DFT results

Within r2SCAN+U, Zn₂Ni₂O₃(O₂) [P6₃/mmc] is found to have an atomic volume of 9.6 Å³ per atom.

Within r2SCAN+U, BiFe₁₂O₁₉ [Cmcm] is found to have an atomic volume of 10.9 Å³ per atom.

AlZr₃N₅ [Cmcm] was studied in DFT-r2SCAN, where its atomic volume equals 11.4 Å³ per atom.

AlSi₂C₂N [P6₃mc] was studied in DFT-r2SCAN, where its atomic volume equals 10.4 Å³ per atom.

GeVO₃ [R3̄] was studied in r2SCAN+U, where its atomic volume equals 10.1 Å³ per atom.

Within DFT-r2SCAN, rutile hafnium oxide is found to have an atomic volume of 12.6 Å³ per atom. Experiment gives HfO2 (P21/c) a volume of 11.53 Å³/atom (diffraction).

Within DFT-r2SCAN, NbVCr2Al2 [P-3m1] is found to have an atomic volume of 15.0 Å³ per atom.

Within DFT-r2SCAN, GdTe2 [P4/nmm] is found to have an atomic volume of 29.8 Å³ per atom.

Ti₂FeCoSi [Cm] was studied in DFT-r2SCAN, where its atomic volume equals 13.0 Å³ per atom.

Sn₂SiTe₆ [Cm] was studied in r2SCAN+rVV10, where its atomic volume equals 34.6 Å³ per atom.

Mo3GaC2 [P-6m2] was studied in DFT-r2SCAN, where its atomic volume equals 12.1 Å³ per atom.

Al₃C₂N [Cm] was studied in DFT-r2SCAN, where its atomic volume equals 11.1 Å³ per atom.

Fe [Im-3m] (no spin) was studied in DFT-r2SCAN, where its atomic volume equals 10.2 Å³ per atom. In experiments on Fe (Im-3m), the volume is 11.64 Å³/atom (10 K, diffraction).

MgGa₂GeO₆ [R3] was studied in DFT-r2SCAN, where its atomic volume equals 9.6 Å³ per atom.

Within DFT-r2SCAN, ScAl₃O₆ [P1̄] is found to have an atomic volume of 9.4 Å³ per atom.

Within DFT-r2SCAN, Zn₃O₂ [C222₁] is found to have an atomic volume of 12.6 Å³ per atom.

Cu₂MoO₅ [P1̄] was studied in r2SCAN+U, where its atomic volume equals 12.2 Å³ per atom.

Within DFT-r2SCAN, TaCr2Al [Fm-3m] is found to have an atomic volume of 14.5 Å³ per atom.

Within DFT-r2SCAN, silica (SiO₂) [I4/m] is found to have an atomic volume of 9.4 Å³ per atom. When SiO2 (P3121) is measured, the volume is 12.58 Å³/atom (diffraction).

MnTi₂GeO₆ [R3̄] was studied in r2SCAN+U, where its atomic volume equals 12.9 Å³ per atom.

FeCu [P4/mmm] was studied in DFT-r2SCAN, where its atomic volume equals 11.8 Å³ per atom.

Within DFT-HSE06, MnAl₂O₅ [C2/c] is found to have an atomic volume of 8.9 Å³ per atom.

Within DFT-r2SCAN, CsFeMoO₅ [Cmcm] is found to have an atomic volume of 23.1 Å³ per atom.

InAl₂TiO₆ [R3̄] was studied in r2SCAN+U, where its atomic volume equals 11.9 Å³ per atom.

Cu₂PtRuO₅ [P1̄] was studied in DFT-r2SCAN, where its atomic volume equals 11.3 Å³ per atom.

SrCaRu2Os2As4 [C222] was studied in DFT-r2SCAN, where its atomic volume equals 19.1 Å³ per atom.

Within DFT-r2SCAN, Nb₂Mn₄Al₃C₃ [Cmcm] is found to have an atomic volume of 12.0 Å³ per atom.

Within DFT-r2SCAN, TiRuO₄ [P2/c] is found to have an atomic volume of 11.7 Å³ per atom.

SrTiC [P4₂/m] was studied in DFT-r2SCAN, where its atomic volume equals 21.6 Å³ per atom.

CoRh₂ [Pnma] was studied in DFT-r2SCAN, where its atomic volume equals 13.1 Å³ per atom.

Within r2SCAN+rVV10, Er(OH)Se [P213] is found to have an atomic volume of 15.0 Å³ per atom.

Within DFT-r2SCAN, Ti₇Mn₈In [Pm3̄m] is found to have an atomic volume of 15.1 Å³ per atom.